Calculations on Cd4S2SeTe (space group No. 156) with HSE06 yield a volume of 28.7 Å³/atom.
Calculations on tetragonal LaVO4 (space group No. 141) with PET-OMAD-S (machine-learned potential) yield a volume of 15.5 Å³/atom. As measured, LaVO4 (P21/c) has a volume of 13.90 Å³/atom (293 K, diffraction).
With r²SCAN, we obtain for Ti4GeC2P (space group No. 187) a volume of 13.0 Å³/atom.
Calculations on CsZnSb (space group No. 187) with LAK yield a volume of 38.3 Å³/atom.
With r²SCAN, we obtain for AlAsO4 (space group No. 216) a volume of 19.9 Å³/atom. When AlAsO4 (P3121) is measured, the volume is 13.63 Å³/atom (293 K, diffraction).
Calculations on CsK3Au2Bi2 (space group No. 6) with r²SCAN yield a volume of 37.9 Å³/atom.
With r²SCAN, we obtain for FeAsF6 (space group No. 148) (remark: not the ground state; doubtful: two programs disagree under PBEsol) a volume of 13.4 Å³/atom.
With r²SCAN+D3(BJ), we obtain for Zr2S3Se (space group No. 6) a volume of 23.3 Å³/atom.
Calculations on RaTiO3 (space group Pm-3m) with OFR2 yield a volume of 13.1 Å³/atom.
Calculations on PtSn2S3Se3 (space group No. 156) with LDA (remark: doubtful: it relaxed to a cell whose proportions differ from the given one's by over 8%) yield a volume of 21.3 Å³/atom.
Calculations on MgPd2Ag (space group No. 123) with PBEsol yield a volume of 15.5 Å³/atom.
With r²SCAN, we obtain for W2CoRu5 (space group No. 139) a volume of 13.7 Å³/atom.
Calculations on Ti3NbN4 (space group No. 221) with GAM yield a volume of 10.0 Å³/atom.
With PET-OMAD-S+D3(BJ) (machine-learned potential), we obtain for GaCl2Br (space group C2/m) (at 6 GPa) a volume of 22.3 Å³/atom.
With HSE06, we obtain for Ti4CdC2P (space group P-6m2) a volume of 13.6 Å³/atom.
Calculations on SrAgO2 (space group No. 123) (+0.8% uniaxial strain along [001]) with LDA yield a volume of 14.2 Å³/atom.
Calculations on GaIn3As4 (space group No. 10) (at 1.5 GPa) with HSE06 yield a volume of 21.8 Å³/atom.
Calculations on SrGeNb2O8 (space group No. 12) (-3% biaxial strain in the (001) plane) with N12 yield a volume of 14.5 Å³/atom.
With LDA, we obtain for FeIn (space group No. 221) a volume of 14.5 Å³/atom.
Calculations on kesterite Ag2ZnGeS4 (space group No. 82) with PBEsol yield a volume of 20.9 Å³/atom.
Calculations on BaSrCu2As2 (space group No. 164) with PBEsol yield a volume of 22.9 Å³/atom.
With PBEsol, we obtain for Gd3Cu2AgO6 (space group No. 12) a volume of 16.1 Å³/atom.
Calculations on BaSr3SbBr5 (space group No. 44) with r²SCAN yield a volume of 37.7 Å³/atom.
With EDIP (force field), we obtain for wurtzite SiC (-1.6% uniaxial strain along [1-100]) a volume of 10.3 Å³/atom. In the lab, unstrained SiC (P63mc) shows a volume of 10.34 Å³/atom (diffraction).
With HSE06, we obtain for SnSe2 (space group No. 205) a volume of 29.9 Å³/atom. In experiments on SnSe2 (P-3m1), the volume is 25.73 Å³/atom (diffraction).
With optB88-vdW, we obtain for Cu3Au-type VPt3 a volume of 15.1 Å³/atom. As measured, it has a volume of 14.49 Å³/atom (diffraction).
With PBEsol, we obtain for In3BP4 (space group No. 25) a volume of 21.2 Å³/atom.
Calculations on Sr2CaAl (space group No. 99) with HISS yield a volume of 40.5 Å³/atom.
Calculations on ZrTaTi2Si4 (space group No. 6) with r²SCAN yield a volume of 15.6 Å³/atom.
Calculations on BaCN2 (space group No. 166) with PBEsol0 yield a volume of 19.8 Å³/atom.
Calculations on cubic YOF (space group F-43m) with OFR2 yield a volume of 12.8 Å³/atom. Experiment gives YOF (R-3m) a volume of 13.10 Å³/atom (diffraction).
With LDA, we obtain for Ti2Al (space group No. 194) a volume of 15.6 Å³/atom.